{"formula": "tetragonal UAsTe", "sg": "I4/mmm", "xc": "MVS", "D(E) averaged from about 0.2 eV below to about 0.2 eV above EF [states/eV per atom]": 1.282, "DOS spin polarization near EF [%]": 86.75, "largest local magnetic moment (spin contribution) [μB]": 2.389, "experiment": "ordered moment = 1.59 μB (for U, at liquid helium temperature, by neutron diffraction)"}